DFT results

NaBiS2 (sodium bismuth sulfide) (space group R-3m, No. 166); HSE06@PBE; theoretical lowest direct band-gap energy E_dir 2.252 eV; vs observed: NaBiS2 (alloy, Fm-3m): band gap 1.4 eV (nanostructure, optical absorption)
ordered In0.25Ga0.25Al0.5N (space group Pm, No. 6); PBE0@PBE; theoretical lowest direct band-gap energy E_dir 3.202 eV
Sc2GaN3 (space group P-3m1, No. 164); HSEsol; theoretical lowest direct band-gap energy E_dir 3.169 eV
CuAu-type In0.5Ga0.5P; GW (G0W0@PBE); theoretical lowest direct band-gap energy E_dir 1.313 eV; vs observed: In0.5Ga0.5P (alloy, F-43m): band gap 1.9 eV (298 K, direct, random alloy (disordered Ga/In))